Simulation summary

| Crystal | Symmetry | System | Functional | Remark | Result | lab value |
|---|---|---|---|---|---|---|
| Ti5Ni7Rh2In5 intermetallic | C2, no. 5 | non-spin-polarized | r2SCAN | - | ρ 8.39 g/cm³; crystal binding energy relative to isolated atoms 4.58 eV per atom; DOS at the Fermi level 0.74 per eV per atom | - |
| niobium oxide Nb2O3 | C2/c, no. 15 | - | r2SCAN | - | volume 11.6 A^3/atom | - |
| copper manganese iron sulfide Cu2MnFeS4 | I-42m, no. 121 | - | r2SCAN | the magnetic order is undecided | magnetic moment per atom 0.08 μB/atom | - |
| K2NaMnF6 | I4/mmm | - | r2SCAN | the magnetic order is undecided | magnetic moment per atom 0.40 μB/atom | - |
| NaFeO2 | Pna21 | - | r2SCAN+U | - | magnetic moment per atom 0.00 μB/atom | NaFeO2 (R-3m): saturation moment per atom = 1.25 μB (in a saturating field, pulsed-field magnetization to 25 T) |
| cesium titanium selenide Cs2TiSe3 | Cmcm, no. 63 | - | HSEsol | - | theoretical Eg^dir 1.73 eV; ρ 4.50 g/cm³ | - |
| dysprosium nickel boride Dy2Ni3B6 | Cmmm, no. 65 | - | PBE | - | shear modulus 136 GPa; Young's modulus E 329 GPa | - |
| thallium copper fluoride TlCu2F7 | Imma, no. 74 | - | r2SCAN+rVV10 | - | maximum altermagnetic spin splitting 0.18 eV; mean altermagnetic spin-splitting energy ⟨ΔE⟩ 0.033 eV; energy of the lowest non-altermagnetic order relative to the lowest altermagnetic order 0.4 meV per magnetic atom | - |
| calcium cadmium phosphide CaCd2P2 | P-3m1, no. 164 | - | HSE06 | - | theoretical bandgap energy 1.65 eV | band gap = 1.58 eV (powder, photoluminescence) |
| CuSe2O5 | C2/c | - | constrained RPA (on PBEsol's bands without spin) | - | Hubbard parameter U of the frontier d bands in the constrained random-phase approximation 3.2 eV; frontier d-band interaction-to-bandwidth ratio U/W (cRPA) 2.46; ratio (cost of electron transfer between two ions)/(orbital broadening by hopping) 2.46 | - |
| Mo5O2F13 | Cmmm, no. 65 | - | r2SCAN | - | magnetic moment per atom 0.00 μB/atom | - |
| sodium rhodium gallium phosphide NaRh2GaP | I4mm, no. 107 | - | PBEsol, fully quasi-harmonic | - | direction-averaged CLTE (PBEsol, full QHA, T = 300 K) 11.5 10⁻⁶/K | - |